DFT results

wurtzite-stannite CdCu2SiSe4, +1% uniaxial strain along [100] by r²SCAN -> volume per atom 22.5 Å3/atom
GaRh2Mn [Fm-3m], +1.5% uniaxial strain along [001] by r²SCAN -> volume per atom 13.7 Å3/atom
CuAlTe2 [I-42d], at 1.5 GPa by PET-OMAD-S (machine-learned potential) -> volume per atom 26.3 Å3/atom
boron nitride [Fmm2], at 1.5 GPa by r²SCAN+rVV10 -> volume per atom 8.6 Å3/atom [experimental value: BN (F-43m) at ambient pressure: volume = 5.91 Å³/atom (diffraction)]